Computed values

Au2HgGeS2Te2 (Fmm2, No. 42) by HSE06 -> volume 27.2 Å³/atom
GaAlInB2N5 (Cm, No. 8), -2.4% biaxial strain in the (001) plane by PET-OMat-S (machine-learned potential) -> volume 9.3 Å³/atom
B2 NiMn (Pm-3m), +1.6% uniaxial strain along [110] by HSEsol -> volume 12.6 Å³/atom [experiment: unstrained NiMn (Pm-3m): volume = 13.23 Å³/atom (diffraction)]
ScNbO4 (Cmc21), +1.6% biaxial strain in the (001) plane by r2SCAN -> volume 13.0 Å³/atom